DFT results

Formula & Symmetry & System & experiment & Functional & Result \\
\hline
SrMgPdGe2 & I-4m2 & +3% shear strain between [100] and [001] & - & r2SCAN & mean nearest-neighbour distance 2.709 angstrom; minimum distance from Ge to its nearest neighbors 2.509 angstrom; maximum distance from Ge to its first-shell neighbors 2.680 angstrom \\
monoclinic Ag$_2$SiSe$_3$ & No. 14 & - & - & PBEsol+D3(BJ) & calculated bandgap 0.59 eV \\
W2Mo2Si5Ge3 & I4mm & - & - & r2SCAN & enthalpy of formation -0.22 eV per atom \\
tetragonal AlAg & No. 131 & - & AlAg (R-3m): volume 17.18 Å³/atom (diffraction) & HSE06 & atomic volume 16.8 Å^3/atom \\
tetragonal BeLi$_2$SiTe$_4$ & No. 82 & - & - & PBEsol & K$_0$ 33 GPa \\
In2Ge2S7 & Fd-3m & - & - & PBEsol & calculated bandgap 0.00 eV \\
wurtzite zinc sulfide & No. 186 & - & ZnS (F-43m): thermal conductivity 18.6 W/(m K) (polycrystal, 99.99% dense, 300 K, steady-state longitudinal heat flow); ZnS (phase not stated): thermal conductivity 0.27 W/(cm K) (300 K, pulse method); ZnS (wurtzite, P63mc): thermal conductivity 27 W/(m K) (in the basal plane) & r2SCAN & Tr(κ$_L$)/3 at 300 K 38.03 W/mK; κ$_L$ (⊥ c, 300 K) 37.71 W/mK; c-axis lattice thermal conductivity at 300 K 38.67 W/mK; orientation-averaged phonon thermal conductivity at 300 K for isotopically pure material 42.09 W/mK \\
tetragonal CuTiZr$_2$ & No. 123 & +2% biaxial strain in the (100) plane & - & HSE06 & atomic volume 19.3 Å^3/atom \\